{"formula": "Ti3MnCu2Al3", "sg": "P-62m", "xc": "r2SCAN meta-GGA", "ε2^inter(3 eV)": 15, "ε2^inter(5 eV)": 12}
{"formula": "C7H11LaN10O6", "sg": "I2_12_12_1", "xc": "r2SCAN+rVV10", "hole effective mass along [010] [m₀]": 8.3, "a-axis hole effective mass [m₀]": 8.6, "m*h,∥c [m₀]": 8.9}
{"formula": "AgSbF6", "sg": "P4_2/mcm", "xc": "r2SCAN meta-GGA", "volume per atom [Å³/atom]": 15, "measured": "AgSbF6 (Ia-3): volume = 14.70 Å³/atom (diffraction)"}
{"formula": "Mn2Au8Ga", "sg": "C2/m", "xc": "r2SCAN meta-GGA", "ΔHf [eV atom⁻¹]": -0.2}
{"formula": "Ca2Ni2Ge2N", "sg": "C2/m", "xc": "r2SCAN meta-GGA", "mean Bader atomic volume of calcium [Å3]": 13.1, "mean Bader atomic volume of nickel [Å3]": 14.6, "mean Bader atomic volume of germanium [Å3]": 22.7, "mean Bader atomic volume of nitrogen [Å3]": 13.9}
{"formula": "ScHfPd2Al4", "sg": "Amm2", "xc": "r2SCAN meta-GGA", "Sc 3d electron count per atom (filled states)": 1.8, "centre of gravity of the occupied Sc 3d states with respect to the Fermi energy [eV]": -1.94, "Hf 5d electron count per atom (filled states)": 3.0, "centre of gravity of the occupied Hf 5d states with respect to the Fermi energy [eV]": -2.25, "Pd 4d electron count per atom (filled states)": 9.3, "centre of gravity of the occupied Pd 4d states with respect to the Fermi energy [eV]": -4.28}
{"formula": "ordered Hf0.5Zr0.5Ga", "sg": "I-4m2", "xc": "r2SCAN meta-GGA", "G [GPa]": 84.8, "tensile modulus [GPa]": 208, "Poisson's ratio": 0.23, "ρ_calc [g/cm^3]": 9.03, "B [GPa]": 128, "universal elastic anisotropy index": 0.51}
{"formula": "CsNa2(CO3)2", "sg": "C2/m", "xc": "HSE06 hybrid DFT", "computed Eg (one spin channel) [eV]": 6.86}
{"formula": "NaLaSeS", "sg": "R3m", "xc": "r2SCAN+rVV10", "abs(CQ) for S [MHz]": 0.370, "highest zero-field quadrupole resonance frequency of the S nuclei [MHz]": 0.185}
{"formula": "SrPdP2", "sg": "Cmcm", "xc": "r2SCAN meta-GGA", "volume per atom [Å³/atom]": 20}
{"formula": "Fe2Ni", "sg": "P-3m1", "xc": "r2SCAN meta-GGA", "ρ_calc [g/cm^3]": 8.18}
{"formula": "Mn3Pd12Ga", "sg": "P4/mmm", "xc": "r2SCAN meta-GGA", "remark": "metallic, and in good metals electrons carry most of the heat", "Pugh ratio (K/G)": 3.30, "speed of sound (longitudinal) [km s⁻¹]": 4.67, "shear wave velocity [km s⁻¹]": 2.17, "average acoustic velocity [km s⁻¹]": 2.44, "Debye temperature (ΘD) [K]": 296, "amorphous limit of the lattice thermal conductivity [W/m·K]": 0.83}
{"formula": "SrRh4Zn8", "sg": "I4/mmm", "xc": "r2SCAN meta-GGA", "G [GPa]": 49.3, "tensile modulus [GPa]": 130, "Poisson's ratio": 0.31, "ρ_calc [g/cm^3]": 8.29, "B [GPa]": 116, "universal elastic anisotropy index": 1.0}
{"formula": "La2ZnGa", "sg": "P4/mmm", "xc": "r2SCAN meta-GGA", "real relative permittivity (n² − k²) at 633 nm": -2.7, "ε″(633 nm)": 22}
{"formula": "Ca2NiO4", "sg": "I4/mmm", "xc": "r2SCAN+U", "real relative permittivity (n² − k²) at 633 nm": 3.0, "ε″(633 nm)": 2.7}
{"formula": "Sc12Ni5Bi", "sg": "Immm", "xc": "r2SCAN meta-GGA", "average Sc Bader charge [e]": 1.13, "average Ni Bader charge [e]": -2.28, "average Bi Bader charge [e]": -2.11}
{"formula": "Tl2AgInBr6", "sg": "P2_1/c", "xc": "r2SCAN+rVV10", "centroid of the occupied In 5s PDOS (E_VBM = 0) [eV]": -6.06, "In 5p electron count per atom (filled states)": 1.5, "Br 4p electron count per atom (filled states)": 5.4, "centroid of the occupied Br 4p PDOS (E_VBM = 0) [eV]": -1.91}
{"formula": "ZrVRu2", "sg": "Fm-3m", "xc": "r2SCAN meta-GGA", "R(450 nm) [%]": 61, "R(550 nm) [%]": 60, "R(633 nm) [%]": 59, "R(650 nm) [%]": 59}
{"formula": "ordered ScMg0.5Zn0.5Pd2", "sg": "R-3m", "xc": "r2SCAN meta-GGA", "computed electronic band gap [eV]": 0.0}
{"formula": "Nb2O2(SO4)3", "sg": "Pna2_1", "xc": "r2SCAN meta-GGA", "C11 [GPa]": 100, "C12 [GPa]": 54.8, "C13 [GPa]": 10.7, "C22 [GPa]": 105, "C23 [GPa]": 17.9, "C33 [GPa]": 47.7}
{"formula": "CaTe", "sg": "P6_3/mmc", "xc": "r2SCAN+rVV10", "volume per atom [Å³/atom]": 32, "measured": "CaTe (Fm-3m): volume = 31.93 Å³/atom (diffraction)"}
{"formula": "Sr2IrCuAl4", "sg": "Amm2", "xc": "r2SCAN meta-GGA", "G [GPa]": 39.7, "tensile modulus [GPa]": 97.2, "Poisson's ratio": 0.23, "ρ_calc [g/cm^3]": 5.13, "B [GPa]": 56.9, "universal elastic anisotropy index": 0.66}
{"formula": "Y2PdPt", "sg": "P4/mmm", "xc": "r2SCAN meta-GGA", "ħω_p (intraband, unscreened) [eV]": 6.45, "smallest principal Drude plasma energy ħω_p [eV]": 6.36, "lowest plasmon energy ħω_pl [eV]": 11.51, "plasmonic figure of merit −ε′/ε″ at 633 nm": 0.52, "solar absorptance at zero transmittance [%]": 39, "VLT (10 nm film) [%]": 46}
{"formula": "Na2TlSbF6", "sg": "R3", "xc": "r2SCAN meta-GGA", "energy above the convex hull [meV/atom]": 39, "atomisation energy per atom [eV atom⁻¹]": 3.77, "ρ_calc [g/cm^3]": 4.93, "ΔEf with SOC [eV atom⁻¹]": -2.536}
{"formula": "NbRhAl", "sg": "P6_3/mmc", "xc": "r2SCAN meta-GGA", "remark": "metallic, and in good metals electrons carry most of the heat", "Pugh ratio (K/G)": 3.18, "speed of sound (longitudinal) [km s⁻¹]": 5.86, "shear wave velocity [km s⁻¹]": 2.76, "average acoustic velocity [km s⁻¹]": 3.10, "Debye temperature (ΘD) [K]": 373, "amorphous limit of the lattice thermal conductivity [W/m·K]": 1.0}
{"formula": "Bi2FeTiO6", "sg": "Pm", "xc": "HSE06 hybrid DFT", "computed electronic band gap [eV]": 1.3}
{"formula": "FeRh3Al4", "sg": "P4/mmm", "xc": "r2SCAN meta-GGA", "shortest Fe–Al bond length [Å]": 2.53, "shortest Rh–Al bond length [Å]": 2.55}
{"formula": "LiAlP4O12", "sg": "Pbcn", "xc": "r2SCAN meta-GGA", "Al 3p electron count per atom (filled states)": 0.7, "centroid of the occupied Al 3p PDOS (E_VBM = 0) [eV]": -5.31, "P 3p electron count per atom (filled states)": 1.1, "centroid of the occupied P 3p PDOS (E_VBM = 0) [eV]": -5.64, "O 2p electron count per atom (filled states)": 5.0, "centroid of the occupied O 2p PDOS (E_VBM = 0) [eV]": -2.82}
{"formula": "EuSnI4", "sg": "P2/m", "xc": "r2SCAN+rVV10", "abs(m_spin) on Eu (SOC) [Bohr magnetons]": 6.90, "total ms (with SOC) [μB per formula unit]": 6.98}
{"formula": "Ti2CoNi5", "sg": "Pbam", "xc": "r2SCAN meta-GGA", "ΔHf [eV atom⁻¹]": -0.4}
{"formula": "Pb3Ga2Cl8", "sg": "C2/m", "xc": "r2SCAN+rVV10", "volume per atom [Å³/atom]": 32}
{"formula": "Hf3Ru2Cu", "sg": "P4/mmm", "xc": "r2SCAN meta-GGA", "volume per atom [Å³/atom]": 17}